Relaxed structures from a DFT study of Cu on Ge's site in GeO2 (P42/mnm)

They can include metastable forms and reference structures, such as a clean host or a free molecule. Learned potentials proposed many of the starting structures, and made any amorphous part.

A periodic cell (CuGe31O64, charge -1, atomic moments summing to 1.9 μB), relaxed in r2SCAN:
96
Lattice="0 8.8233 -5.7402 8.8233 0 -5.7402 -8.8233 0 -5.7402" pbc="T T T"
O 0.876 7.947 -15.734
O -1.354 7.472 -14.346
O 0.856 3.558 -12.919
O -0.86 5.272 -12.915
Ge -2.207 6.617 -12.919
Ge 2.203 6.62 -12.916
O -3.553 7.964 -12.915
O 0.858 7.966 -12.912
O 5.266 7.968 -12.919
O -1.353 3.071 -11.482
Ge -0.004 4.406 -11.482
O -3.065 5.759 -11.482
O 1.346 5.757 -11.482
O -5.754 7.472 -11.482
O -1.351 7.475 -11.482
O 3.066 7.478 -11.482
Ge -4.419 8.821 -11.482
Ge 2.199 2.2 -10.053
Ge 6.624 6.625 -10.053
O 0.858 7.966 -10.051
O -0.877 0.879 -9.995
Ge -2.191 2.191 -10.044
O -3.552 3.552 -10.047
O 0.855 3.557 -10.044
O 5.27 3.554 -10.047
O -5.272 5.274 -10.047
O -0.86 5.272 -10.048
O 3.552 5.272 -10.047
Ge -6.634 6.634 -10.044
Ge -2.208 6.617 -10.044
Ge 2.204 6.62 -10.048
O -3.554 7.964 -10.048
O 5.265 7.968 -10.044
Ge -0.001 0.001 -8.629
O -3.08 1.357 -8.604
O 1.353 1.354 -8.605
O 5.744 1.357 -8.62
O -5.759 3.067 -8.609
O -1.357 3.081 -8.604
O 3.065 3.067 -8.615
O 7.467 3.08 -8.62
Ge -4.412 4.413 -8.613
Ge -0.001 4.413 -8.612
Ge 4.411 4.413 -8.61
O -7.468 5.745 -8.604
O 1.356 5.745 -8.62
O -3.066 5.759 -8.608
O 5.758 5.759 -8.615
O -5.745 7.469 -8.604
O -1.354 7.471 -8.618
O 3.078 7.469 -8.62
O -5.267 0.858 -7.179
O -0.859 0.86 -7.172
O 3.552 0.861 -7.175
Ge -6.625 2.2 -7.17
Ge -2.205 2.205 -7.176
Ge 2.206 2.208 -7.179
Ge 6.633 2.191 -7.18
O -3.554 3.553 -7.176
O 0.859 3.553 -7.175
O 5.271 3.552 -7.177
O -5.271 5.272 -7.176
O -0.856 5.268 -7.179
O 3.551 5.274 -7.177
Ge -2.2 6.625 -7.17
Ge 2.189 6.634 -7.18
O 0.876 7.947 -7.228
Ge -0.001 0.001 -5.742
Ge 4.418 0.004 -5.742
O -3.067 1.348 -5.742
O -7.451 1.373 -5.742
O 1.349 1.35 -5.742
O 5.753 1.353 -5.742
O -5.751 3.075 -5.741
O -1.348 3.068 -5.742
O 3.064 3.066 -5.742
Ge -4.412 4.413 -5.742
Ge 0.003 4.419 -5.742
Ge 4.411 4.412 -5.741
O -3.074 5.751 -5.741
O 1.352 5.754 -5.742
O -1.373 7.452 -5.741
O -5.267 0.858 -4.304
O -0.859 0.86 -4.311
O 3.552 0.861 -4.308
Ge -2.205 2.205 -4.308
Ge 2.207 2.208 -4.305
O 0.859 3.553 -4.308
O -0.857 5.267 -4.304
Ge -4.412 0.001 -2.871
Ge -0.001 0.001 -2.854
Ge 4.411 0.001 -2.871
O 1.353 1.354 -2.878
Ge -0.001 4.412 -2.871
O -0.877 0.878 -1.488
Cu 0 0 -0.001

A periodic cell (CuGe31O64, charge +1), relaxed in r2SCAN with forces of up to 0.13 eV/Å left:
96
Lattice="0 8.8233 -5.7402 8.8233 0 -5.7402 -8.8233 0 -5.7402" pbc="T T T"
O 0.86 7.964 -15.772
O 1.341 5.769 -14.356
O 3.057 7.48 -14.355
O -1.347 7.477 -14.348
O 0.866 3.564 -12.918
O -0.861 5.269 -12.917
Ge -2.207 6.618 -12.913
Ge 2.202 6.622 -12.913
O -3.555 7.964 -12.917
O 0.86 7.965 -12.913
O 5.263 7.961 -12.917
O 1.363 1.371 -11.481
O -1.346 3.067 -11.481
Ge -0.001 4.415 -11.48
Ge 4.411 4.413 -11.48
O -3.067 5.759 -11.481
O 1.344 5.762 -11.48
O 5.761 5.766 -11.481
O -5.759 7.479 -11.481
O -1.347 7.477 -11.481
O 3.063 7.478 -11.48
Ge -2.214 2.215 -10.056
Ge -6.61 6.611 -10.055
O -0.86 0.856 -10.035
Ge 2.206 2.208 -10.033
O -3.554 3.555 -10.046
O 0.865 3.563 -10.043
O 5.271 3.554 -10.045
O -5.271 5.27 -10.046
O -0.862 5.269 -10.045
O 3.55 5.272 -10.046
Ge -2.207 6.618 -10.048
Ge 2.201 6.622 -10.046
Ge 6.615 6.618 -10.032
O -3.554 7.965 -10.045
O 0.859 7.966 -10.047
O 5.263 7.96 -10.044
Ge 0 0 -8.607
O -3.055 1.342 -8.617
O 1.345 1.349 -8.608
O -5.757 3.067 -8.616
O -1.342 3.054 -8.617
O 3.066 3.067 -8.606
Ge -4.412 4.412 -8.612
Ge -0.001 4.412 -8.611
Ge 4.41 4.413 -8.611
O -3.069 5.758 -8.615
O 1.34 5.77 -8.604
O 5.755 5.758 -8.606
O -1.346 7.477 -8.614
O 3.055 7.482 -8.605
O -5.264 0.865 -7.178
O -0.86 0.859 -7.175
O 3.553 0.86 -7.177
Ge -6.617 2.207 -7.19
Ge -2.203 2.203 -7.175
Ge 2.206 2.207 -7.173
Ge 6.607 2.215 -7.167
O -3.553 3.554 -7.176
O 0.86 3.556 -7.177
O 5.268 3.556 -7.176
O -5.273 5.271 -7.175
O -0.867 5.261 -7.178
O 3.552 5.27 -7.176
Ge -2.208 6.618 -7.189
Ge 2.213 6.61 -7.167
O 0.859 7.97 -7.186
Ge -4.41 0.001 -5.741
Ge -0.001 0.001 -5.74
Ge 4.408 0.001 -5.74
Cu 8.821 0.003 -5.742
O -3.065 1.347 -5.742
O 1.346 1.348 -5.741
O 5.756 1.347 -5.741
O -5.763 3.059 -5.741
O -1.346 3.064 -5.742
O 3.065 3.066 -5.741
Ge -0.001 4.411 -5.741
Ge 4.411 4.412 -5.74
O 1.343 5.761 -5.741
O -1.364 7.454 -5.741
O -5.264 0.864 -4.303
O -0.861 0.86 -4.308
O 3.553 0.86 -4.304
Ge -2.204 2.203 -4.309
Ge 2.206 2.207 -4.308
O 0.86 3.556 -4.305
O -0.867 5.261 -4.303
Ge -4.412 0 -2.871
Ge -0.002 0.002 -2.875
Ge 4.411 0.001 -2.871
O -3.058 1.344 -2.866
O 1.345 1.349 -2.874
O -1.342 3.056 -2.866
Ge -0.001 4.412 -2.871
O -0.863 0.861 -1.451

A periodic cell (CuGe31O64, charge -2, atomic moments summing to 1 μB), relaxed in r2SCAN:
96
Lattice="0 8.8233 -5.7402 8.8233 0 -5.7402 -8.8233 0 -5.7402" pbc="T T T"
O 0.882 7.933 -15.719
Ge -0.003 8.822 -14.392
O -1.364 7.464 -14.35
O 0.854 3.567 -12.924
O -0.863 5.273 -12.916
Ge -2.208 6.617 -12.924
Ge 2.201 6.618 -12.921
O -3.555 7.96 -12.915
O 0.853 7.963 -12.915
O 5.25 7.963 -12.925
O -1.36 3.075 -11.484
Ge -0.007 4.4 -11.484
O -3.066 5.758 -11.484
O 1.343 5.756 -11.484
O 7.386 7.393 -11.484
O -5.753 7.468 -11.484
O -1.353 7.474 -11.484
O 3.062 7.477 -11.484
Ge -4.426 8.819 -11.484
Ge -0.003 8.822 -11.484
Ge 2.208 2.211 -10.064
O -3.553 3.547 -10.052
O -5.276 5.274 -10.052
O -0.864 5.273 -10.052
Ge 6.608 6.61 -10.064
O -3.555 7.96 -10.053
O 0.853 7.964 -10.053
O -0.888 0.888 -9.98
Ge -2.18 2.176 -10.043
O 5.27 3.547 -10.038
O 0.855 3.567 -10.043
O 3.547 5.275 -10.039
Ge -6.65 6.645 -10.043
Ge -2.209 6.617 -10.044
Ge 2.201 6.618 -10.048
O 5.249 7.961 -10.043
O -3.091 1.357 -8.603
O 1.357 1.357 -8.61
O 5.732 1.359 -8.625
O -5.759 3.068 -8.614
O -1.364 3.089 -8.603
O 3.064 3.068 -8.614
O 7.459 3.088 -8.625
Ge -4.415 4.41 -8.619
Ge -0.004 4.411 -8.614
Ge 4.408 4.411 -8.609
O -7.466 5.732 -8.602
O 1.357 5.733 -8.625
O -3.071 5.753 -8.613
O 5.752 5.753 -8.614
O -5.739 7.463 -8.603
O -1.365 7.464 -8.619
O 3.082 7.464 -8.625
Ge -4.415 8.822 -8.614
Ge 4.408 8.822 -8.614
O -5.257 0.86 -7.185
O -0.86 0.857 -7.175
O 3.548 0.86 -7.175
Ge -6.615 2.211 -7.164
Ge -2.208 2.203 -7.181
Ge 2.201 2.203 -7.183
Ge 6.643 2.176 -7.185
O -3.554 3.546 -7.19
O 0.856 3.548 -7.176
O 5.27 3.547 -7.176
O -5.277 5.274 -7.19
O -0.861 5.255 -7.184
O 3.547 5.274 -7.176
Ge -2.215 6.611 -7.164
Ge 2.173 6.645 -7.184
O 0.88 7.933 -7.247
Ge 4.418 0.002 -5.744
O -3.068 1.344 -5.744
O 1.346 1.347 -5.744
O -7.394 1.429 -5.744
O 5.746 1.353 -5.743
O -5.72 3.108 -5.743
O -1.351 3.066 -5.744
O 3.059 3.063 -5.744
Ge -4.415 4.411 -5.744
Ge 0 4.42 -5.744
Ge 4.408 4.41 -5.744
O -3.11 5.713 -5.744
O 1.354 5.745 -5.744
Cu -0.003 8.821 -5.743
O -5.257 0.859 -4.303
O -0.861 0.858 -4.313
O 3.547 0.861 -4.312
Ge -2.208 2.204 -4.308
Ge 2.201 2.203 -4.304
O 0.856 3.547 -4.312
O -0.861 5.254 -4.304
O 1.357 1.357 -2.877
Ge -0.004 4.411 -2.874
Ge -0.004 -0.001 -2.836
O -0.89 0.886 -1.508

A periodic cell (CuGe31O64, atomic moments summing to 1 μB), relaxed in r2SCAN with forces of up to 0.12 eV/Å left:
96
Lattice="0 8.8233 -5.7402 8.8233 0 -5.7402 -8.8233 0 -5.7402" pbc="T T T"
O 0.856 7.965 -15.778
O 1.34 5.769 -14.358
O -1.349 7.475 -14.353
O 3.055 7.483 -14.358
O 0.864 3.567 -12.92
O -0.861 5.271 -12.918
Ge -2.207 6.618 -12.918
Ge 2.203 6.621 -12.917
O -3.554 7.964 -12.917
O 0.858 7.966 -12.918
O 5.257 7.96 -12.92
O -1.348 3.068 -11.481
Ge 0 4.414 -11.481
O -3.065 5.76 -11.482
O 1.345 5.763 -11.483
O -5.757 7.477 -11.482
O -1.348 7.477 -11.482
O 3.061 7.479 -11.482
Ge -2.208 2.209 -10.052
Ge -6.615 6.616 -10.056
O -0.864 0.862 -10.032
Ge 2.208 2.21 -10.048
O -3.554 3.554 -10.047
O 0.862 3.566 -10.044
O 5.273 3.551 -10.042
O -5.271 5.271 -10.047
O -0.861 5.272 -10.046
O 3.551 5.274 -10.044
Ge -2.206 6.618 -10.046
Ge 2.204 6.62 -10.048
Ge 6.614 6.616 -10.048
O -3.554 7.964 -10.046
O 0.859 7.965 -10.047
O 5.258 7.961 -10.044
Ge -0.003 0.003 -8.615
O -3.059 1.345 -8.615
O 1.349 1.349 -8.613
O -5.758 3.067 -8.613
O -1.345 3.06 -8.615
O 3.065 3.067 -8.61
Ge -4.412 4.413 -8.612
Ge -0.001 4.413 -8.612
Ge 4.41 4.413 -8.611
O -3.066 5.758 -8.613
O 1.344 5.766 -8.608
O 5.756 5.758 -8.611
O -1.35 7.476 -8.611
O 3.058 7.481 -8.608
Ge 0.002 8.822 -8.608
O -5.259 0.864 -7.18
O -0.86 0.861 -7.176
O 3.553 0.862 -7.177
Ge -6.615 2.209 -7.175
Ge -2.205 2.206 -7.176
Ge 2.205 2.207 -7.178
Ge 6.614 2.209 -7.167
O -3.552 3.552 -7.18
O 0.859 3.554 -7.177
O 5.269 3.554 -7.176
O -5.274 5.274 -7.181
O -0.863 5.26 -7.179
O 3.553 5.271 -7.176
Ge -2.209 6.615 -7.176
Ge 2.207 6.616 -7.171
O 0.863 7.963 -7.192
Ge -4.411 0.002 -5.742
Ge -0.001 0.001 -5.742
Ge 4.41 0.001 -5.742
O -3.062 1.346 -5.741
O 1.346 1.348 -5.742
O 5.756 1.348 -5.741
O -7.443 1.382 -5.741
O -5.748 3.077 -5.741
O -1.346 3.062 -5.741
O 3.064 3.066 -5.742
Ge -4.412 4.413 -5.742
Ge -0.001 4.411 -5.742
Ge 4.411 4.412 -5.741
O -3.076 5.749 -5.742
O 1.346 5.757 -5.742
O -1.382 7.443 -5.742
O -5.258 0.865 -4.303
O -0.859 0.86 -4.305
O 3.553 0.861 -4.306
Ge -2.204 2.204 -4.306
Ge 2.206 2.207 -4.306
O 0.86 3.555 -4.306
O -0.866 5.258 -4.303
Ge -4.412 0.001 -2.871
Ge 4.411 0.001 -2.871
O -3.056 1.343 -2.865
O 1.349 1.351 -2.871
O -1.342 3.056 -2.865
Ge -0.001 4.412 -2.871
O -0.857 0.86 -1.446
Cu 0 0.001 -0.001

A periodic cell (CuGe31O64, charge +1), relaxed in HSE06 with forces of up to 0.11 eV/Å left:
96
Lattice="0 8.8233 -5.7402 8.8233 0 -5.7402 -8.8233 0 -5.7402" pbc="T T T"
O 0.848 7.977 -15.785
O 1.345 5.778 -14.359
O 3.047 7.477 -14.359
O -1.35 7.474 -14.344
O 0.858 3.558 -12.921
O -0.855 5.263 -12.914
Ge -2.207 6.618 -12.909
Ge 2.199 6.624 -12.914
O -3.561 7.971 -12.914
O 0.851 7.973 -12.916
O 5.267 7.967 -12.92
O 1.329 1.333 -11.481
O -1.353 3.061 -11.481
Ge 0.005 4.412 -11.48
O -3.063 5.763 -11.481
O 1.351 5.766 -11.481
O -5.764 7.471 -11.481
O -1.352 7.472 -11.481
O 3.058 7.471 -11.481
Ge 4.411 8.819 -11.481
Ge -2.23 2.23 -10.057
O 5.265 3.559 -10.051
O 3.557 5.266 -10.051
Ge -6.595 6.595 -10.056
Ge -2.207 6.618 -10.052
O -0.848 0.846 -10.046
Ge 2.201 2.203 -10.021
O -3.563 3.564 -10.044
O 0.857 3.558 -10.041
O -5.262 5.262 -10.044
O -0.855 5.264 -10.048
Ge 2.2 6.624 -10.047
Ge 6.62 6.622 -10.021
O -3.561 7.971 -10.047
O 0.851 7.973 -10.045
O 5.267 7.966 -10.041
Ge 0 0.001 -8.599
O -3.048 1.348 -8.619
O 1.348 1.351 -8.603
O -1.348 3.047 -8.619
O -5.763 3.061 -8.614
O 3.06 3.061 -8.608
Ge -4.412 4.412 -8.606
Ge -0.001 4.413 -8.611
Ge 4.41 4.413 -8.616
O -3.062 5.764 -8.614
O 1.346 5.778 -8.602
O 5.761 5.764 -8.607
O -1.35 7.475 -8.618
O 3.046 7.477 -8.602
O -5.268 0.859 -7.181
O -0.853 0.852 -7.176
O 3.559 0.854 -7.174
Ge -6.622 2.203 -7.201
Ge -2.202 2.202 -7.174
Ge 2.206 2.208 -7.169
Ge 6.593 2.23 -7.164
O -3.559 3.56 -7.171
O 0.853 3.562 -7.174
O 5.26 3.564 -7.178
O -5.266 5.265 -7.17
O -0.859 5.268 -7.181
O 3.562 5.261 -7.178
Ge -2.203 6.622 -7.2
Ge 2.228 6.595 -7.165
O 0.846 7.979 -7.176
Ge -4.413 0.007 -5.741
Ge -0.001 0.001 -5.741
O -3.06 1.354 -5.741
O 1.35 1.353 -5.741
O 5.762 1.354 -5.741
O -5.792 3.032 -5.741
O -1.353 3.059 -5.741
O 3.061 3.062 -5.741
Ge -4.412 4.413 -5.74
Ge -0.007 4.413 -5.741
Ge 4.411 4.412 -5.74
O -3.033 5.793 -5.741
O 1.351 5.765 -5.741
O -1.331 7.492 -5.741
O -5.268 0.859 -4.301
O -0.853 0.853 -4.305
O 3.559 0.854 -4.307
Ge -2.201 2.201 -4.308
Ge 2.205 2.208 -4.312
O 0.853 3.562 -4.308
O -0.86 5.267 -4.301
Ge -4.412 0.001 -2.871
Ge -0.001 0.001 -2.883
Ge 4.411 0.001 -2.871
O -3.048 1.349 -2.862
O 1.348 1.351 -2.878
O -1.347 3.047 -2.862
Ge -0.001 4.413 -2.871
O -0.85 0.848 -1.437
Cu -0.001 0.001 -0.001

A periodic cell (CuGe31O64, net moment 1 μB), relaxed in HSE06 with forces of up to 0.12 eV/Å left:
96
Lattice="0 8.8233 -5.7402 8.8233 0 -5.7402 -8.8233 0 -5.7402" pbc="T T T"
O 0.846 7.977 -15.782
O 1.343 5.776 -14.36
O -1.355 7.47 -14.352
O 3.048 7.48 -14.359
O 0.859 3.571 -12.921
O -0.857 5.266 -12.917
Ge -2.207 6.619 -12.916
Ge 2.203 6.621 -12.919
O -3.559 7.968 -12.916
O 0.853 7.971 -12.918
O 5.253 7.965 -12.921
O -1.352 3.059 -11.481
Ge 0.002 4.413 -11.482
O -3.061 5.763 -11.481
O 1.351 5.769 -11.482
O -5.766 7.474 -11.482
O -1.351 7.473 -11.482
O 3.054 7.473 -11.483
Ge 4.41 8.821 -11.482
Ge -2.21 2.21 -10.05
Ge 2.208 2.211 -10.052
Ge -6.613 6.614 -10.054
Ge 6.613 6.616 -10.051
O -0.853 0.853 -10.036
O -3.558 3.559 -10.048
O 0.857 3.57 -10.043
O 5.268 3.556 -10.041
O -5.266 5.266 -10.048
O -0.856 5.266 -10.048
O 3.555 5.269 -10.043
Ge -2.206 6.619 -10.047
Ge 2.204 6.62 -10.045
O -3.559 7.968 -10.047
O 0.854 7.969 -10.048
O 5.254 7.966 -10.043
Ge -0.004 0.004 -8.61
O -3.053 1.348 -8.616
O 1.354 1.355 -8.613
O -5.763 3.062 -8.612
O -1.348 3.054 -8.616
O 3.059 3.062 -8.612
Ge -4.412 4.413 -8.611
Ge -0.001 4.413 -8.612
Ge 4.411 4.413 -8.612
O -3.061 5.763 -8.612
O 1.346 5.771 -8.607
O 5.762 5.764 -8.611
O -1.355 7.47 -8.611
O 3.052 7.478 -8.607
Ge 0.002 8.822 -8.614
O -5.255 0.859 -7.18
O -0.855 0.856 -7.175
O 3.558 0.857 -7.176
Ge -6.615 2.21 -7.172
Ge -2.206 2.206 -7.177
Ge 2.205 2.207 -7.176
Ge 6.612 2.212 -7.17
O -3.556 3.557 -7.181
O 0.855 3.559 -7.176
O 5.265 3.559 -7.175
O -5.269 5.27 -7.182
O -0.858 5.255 -7.18
O 3.557 5.267 -7.176
Ge -2.209 6.615 -7.172
Ge 2.209 6.615 -7.173
O 0.851 7.973 -7.187
Ge -4.411 0.004 -5.742
Ge -0.001 0.001 -5.742
O -7.437 1.388 -5.742
O -3.056 1.352 -5.74
O 1.351 1.352 -5.742
O 5.765 1.352 -5.742
O -5.749 3.076 -5.742
O -1.352 3.056 -5.741
O 3.06 3.062 -5.741
Ge -4.412 4.413 -5.742
Ge -0.004 4.412 -5.741
Ge 4.411 4.413 -5.742
O -3.075 5.749 -5.742
O 1.35 5.767 -5.743
O -1.387 7.438 -5.742
O -5.254 0.86 -4.303
O -0.854 0.854 -4.306
O 3.558 0.857 -4.308
Ge -2.204 2.205 -4.303
Ge 2.205 2.206 -4.306
O 0.856 3.56 -4.307
O -0.86 5.255 -4.303
Ge -4.412 0.001 -2.872
Ge 4.411 0.001 -2.872
O -3.05 1.345 -2.864
O 1.353 1.355 -2.87
O -1.344 3.05 -2.864
Ge 0 4.413 -2.872
O -0.848 0.849 -1.441
Cu -0.001 0.001 -0.001

A periodic cell (CuGe31O64, charge -1, net moment 2 μB), relaxed in HSE06 with forces of up to 0.15 eV/Å left:
96
Lattice="0 8.8233 -5.7402 8.8233 0 -5.7402 -8.8233 0 -5.7402" pbc="T T T"
O 0.871 7.952 -15.73
O -1.361 7.464 -14.346
O 0.851 3.562 -12.919
O -0.856 5.266 -12.915
Ge -2.208 6.617 -12.918
Ge 2.203 6.62 -12.916
O -3.559 7.968 -12.915
O 0.853 7.971 -12.911
O 5.261 7.973 -12.919
O -1.355 3.062 -11.482
Ge -0.004 4.405 -11.482
O -3.061 5.763 -11.481
O 1.352 5.762 -11.481
O -5.764 7.47 -11.482
O -1.355 7.47 -11.482
O 3.061 7.472 -11.482
Ge -4.42 8.821 -11.482
Ge 2.199 2.201 -10.058
Ge 6.623 6.624 -10.058
O 0.853 7.97 -10.053
O -0.872 0.873 -9.989
Ge -2.186 2.186 -10.041
O -3.555 3.555 -10.048
O 0.85 3.562 -10.044
O 5.265 3.558 -10.046
O -5.27 5.27 -10.048
O -0.857 5.266 -10.049
O 3.557 5.267 -10.046
Ge -6.638 6.639 -10.041
Ge -2.208 6.617 -10.046
Ge 2.204 6.62 -10.046
O -3.559 7.968 -10.049
O 5.261 7.973 -10.044
Ge -0.001 0.001 -8.628
O -3.075 1.36 -8.602
O 1.36 1.361 -8.606
O 5.748 1.36 -8.621
O -5.763 3.062 -8.608
O -1.36 3.076 -8.602
O 3.059 3.062 -8.616
O 7.464 3.076 -8.621
Ge -4.412 4.413 -8.615
Ge -0.001 4.412 -8.612
Ge 4.411 4.413 -8.608
O -7.464 5.75 -8.602
O 1.359 5.749 -8.621
O -3.061 5.763 -8.608
O 5.763 5.764 -8.616
O -5.75 7.465 -8.602
O -1.361 7.464 -8.618
O 3.074 7.466 -8.621
O -5.262 0.852 -7.179
O -0.854 0.855 -7.171
O 3.558 0.857 -7.175
Ge -6.624 2.201 -7.166
Ge -2.205 2.205 -7.176
Ge 2.207 2.208 -7.178
Ge 6.637 2.186 -7.183
O -3.558 3.558 -7.178
O 0.855 3.559 -7.175
O 5.268 3.555 -7.176
O -5.266 5.267 -7.178
O -0.851 5.263 -7.179
O 3.553 5.27 -7.176
Ge -2.201 6.625 -7.166
Ge 2.185 6.639 -7.183
O 0.87 7.952 -7.234
Ge 0 0.001 -5.741
Ge 4.419 0.004 -5.742
O -7.445 1.38 -5.742
O -3.062 1.353 -5.741
O 1.354 1.355 -5.742
O 5.762 1.355 -5.742
O -5.751 3.075 -5.742
O -1.353 3.063 -5.741
O 3.06 3.062 -5.741
Ge -4.412 4.413 -5.742
Ge 0.003 4.421 -5.742
Ge 4.411 4.413 -5.742
O -3.074 5.751 -5.742
O 1.354 5.764 -5.742
O -1.38 7.445 -5.742
O -5.262 0.852 -4.304
O -0.854 0.855 -4.313
O 3.558 0.858 -4.309
Ge -2.205 2.205 -4.306
Ge 2.206 2.208 -4.305
O 0.855 3.559 -4.309
O -0.852 5.263 -4.304
Ge -4.412 0.001 -2.872
Ge -0.001 0.001 -2.855
Ge 4.411 0.001 -2.872
O 1.36 1.361 -2.877
Ge 0 4.413 -2.871
O -0.872 0.873 -1.494
Cu -0.001 0.001 -0.002

A periodic cell (CuGe31O64, charge -2, net moment 1 μB), relaxed in HSE06 with forces of up to 0.20 eV/Å left:
96
Lattice="0 8.8233 -5.7402 8.8233 0 -5.7402 -8.8233 0 -5.7402" pbc="T T T"
O 0.881 7.936 -15.702
O -1.373 7.454 -14.352
Ge -0.004 8.822 -14.388
O 0.85 3.572 -12.925
O -0.861 5.267 -12.916
Ge -2.209 6.618 -12.922
Ge 2.201 6.617 -12.921
O -3.561 7.963 -12.915
O 0.85 7.968 -12.911
O 5.245 7.968 -12.925
O -1.36 3.063 -11.484
Ge -0.008 4.399 -11.484
O -3.062 5.762 -11.484
O 1.349 5.76 -11.483
O -5.765 7.468 -11.484
O -1.358 7.469 -11.484
O 3.057 7.471 -11.484
Ge -4.427 8.818 -11.484
Ge -0.004 8.822 -11.484
Ge 2.213 2.216 -10.068
O -3.556 3.551 -10.053
O -5.274 5.271 -10.053
O -0.861 5.266 -10.053
Ge 6.602 6.605 -10.068
O -3.561 7.963 -10.052
O 0.849 7.968 -10.057
O -0.887 0.885 -9.963
Ge -2.173 2.168 -10.039
O 0.849 3.573 -10.043
O 5.265 3.552 -10.037
O 3.551 5.269 -10.037
Ge -2.209 6.617 -10.045
Ge 2.201 6.618 -10.046
Ge -6.657 6.652 -10.038
O 5.244 7.967 -10.043
O -3.088 1.361 -8.6
O 1.366 1.367 -8.611
O 5.734 1.361 -8.628
O -5.763 3.064 -8.613
O -1.368 3.085 -8.6
O 3.061 3.064 -8.615
O 7.456 3.086 -8.628
Ge -4.415 4.41 -8.621
Ge -0.004 4.41 -8.614
Ge 4.408 4.41 -8.607
O -7.463 5.736 -8.6
O 1.36 5.736 -8.628
O -3.067 5.757 -8.613
O 5.756 5.757 -8.614
O -5.742 7.459 -8.6
O -1.373 7.454 -8.617
O 3.081 7.46 -8.627
Ge -4.415 8.822 -8.614
Ge -0.003 8.822 -8.579
Ge 4.408 8.822 -8.614
O 0.879 7.935 -7.264
O -5.251 0.854 -7.185
O -0.856 0.853 -7.171
O 3.553 0.858 -7.175
Ge -6.61 2.216 -7.16
Ge -2.208 2.203 -7.18
Ge 2.202 2.204 -7.183
Ge 6.65 2.169 -7.19
O -3.558 3.552 -7.191
O 0.854 3.554 -7.175
O 5.267 3.55 -7.175
O -0.857 5.249 -7.185
O -5.272 5.269 -7.191
O 3.549 5.271 -7.175
Ge -2.22 6.605 -7.16
Ge 2.166 6.652 -7.19
Ge 4.42 0.003 -5.744
O -7.374 1.449 -5.744
O -3.065 1.35 -5.743
O 1.351 1.353 -5.744
O 5.757 1.353 -5.744
O -5.714 3.114 -5.744
O -1.356 3.061 -5.744
O 3.055 3.059 -5.744
Ge -4.415 4.41 -5.744
Ge 0.001 4.422 -5.744
Ge 4.408 4.41 -5.744
O -3.117 5.707 -5.744
O 1.353 5.758 -5.744
O -1.456 7.372 -5.744
Cu -0.003 8.822 -5.744
O -5.252 0.853 -4.303
O -0.856 0.853 -4.317
O 3.554 0.858 -4.313
Ge -2.208 2.203 -4.306
Ge 2.201 2.204 -4.305
O 0.854 3.554 -4.312
O -0.857 5.249 -4.303
O 1.366 1.367 -2.876
Ge -0.003 4.41 -2.874
O -0.888 0.885 -1.525

A periodic cell (CuGe31O64, net moment 1 μB), relaxed in DD-RSH-CAM with forces of up to 0.23 eV/Å left:
96
Lattice="0 8.8233 -5.7402 8.8233 0 -5.7402 -8.8233 0 -5.7402" pbc="T T T"
O 0.875 7.949 -15.722
Ge 0.005 4.421 -14.349
O -1.364 7.462 -14.346
Ge 4.403 8.818 -14.349
O 0.846 3.56 -12.918
O -0.857 5.259 -12.914
Ge -2.213 6.62 -12.92
Ge 2.209 6.614 -12.919
O -3.564 7.973 -12.914
O 0.85 7.974 -12.916
O 5.264 7.978 -12.918
O 1.37 1.379 -11.484
O -1.363 3.052 -11.497
Ge -4.442 4.442 -11.463
Ge 0.003 4.415 -11.482
O -3.068 5.773 -11.481
O 1.364 5.756 -11.489
O -5.774 7.472 -11.48
O -1.358 7.469 -11.485
O 3.067 7.46 -11.489
O 7.445 7.454 -11.484
Ge -4.419 8.822 -11.48
Ge 4.409 8.821 -11.481
Cu -8.784 8.785 -11.437
Ge 2.2 2.203 -10.051
O -3.563 3.563 -10.053
O 3.562 5.262 -10.061
Ge 2.226 6.598 -10.057
Ge 6.621 6.624 -10.051
O 0.877 7.947 -10.093
O -0.858 0.858 -9.998
Ge -2.183 2.183 -10.037
O 0.843 3.562 -10.048
O 5.264 3.56 -10.034
O -5.269 5.27 -10.032
O -0.854 5.269 -10.049
Ge -6.632 6.632 -10.039
Ge -2.208 6.623 -10.049
O -3.557 7.976 -10.043
O 5.262 7.981 -10.048
Ge 0.08 8.743 -8.675
Ge -0.002 0.003 -8.62
O -3.066 1.357 -8.606
O 1.362 1.365 -8.606
O 5.767 1.366 -8.596
O -5.774 3.048 -8.61
O -1.357 3.067 -8.606
O 3.054 3.069 -8.614
O 7.458 3.057 -8.596
Ge -4.405 4.405 -8.608
Ge -0.001 4.412 -8.614
Ge 4.386 4.438 -8.624
O -7.461 5.754 -8.601
O -3.047 5.774 -8.61
O 1.36 5.758 -8.627
O 5.754 5.769 -8.614
O -5.754 7.461 -8.601
O -1.35 7.489 -8.603
O 3.066 7.464 -8.627
O -5.261 0.85 -7.179
O -0.851 0.852 -7.175
O 3.565 0.858 -7.173
Ge -6.609 2.204 -7.162
Ge -2.203 2.204 -7.175
Ge 2.203 2.213 -7.18
Ge 6.509 2.315 -7.175
O -3.554 3.554 -7.179
O 0.851 3.565 -7.174
O 5.224 3.599 -7.173
O -5.256 5.256 -7.18
O -0.849 5.262 -7.179
O 3.546 5.278 -7.176
Ge -2.203 6.61 -7.162
Ge 2.193 6.631 -7.185
O 0.868 7.955 -7.23
Ge -0.002 0.003 -5.762
O 5.772 1.363 -5.757
O -3.052 1.35 -5.736
O 1.355 1.359 -5.744
O -5.752 3.067 -5.737
O -1.349 3.053 -5.736
O 3.051 3.068 -5.741
Ge -4.4 4.401 -5.748
Ge 0.002 4.419 -5.739
O -3.066 5.752 -5.737
O 1.352 5.774 -5.74
O -0.831 0.831 -4.305
O -5.258 0.851 -4.302
O 3.555 0.855 -4.308
Ge -2.198 2.198 -4.306
Ge 2.201 2.208 -4.309
O 0.848 3.558 -4.303
O -0.851 5.258 -4.302
Ge 4.412 0.002 -2.873
O 1.335 1.351 -2.863
O -0.88 0.881 -1.484
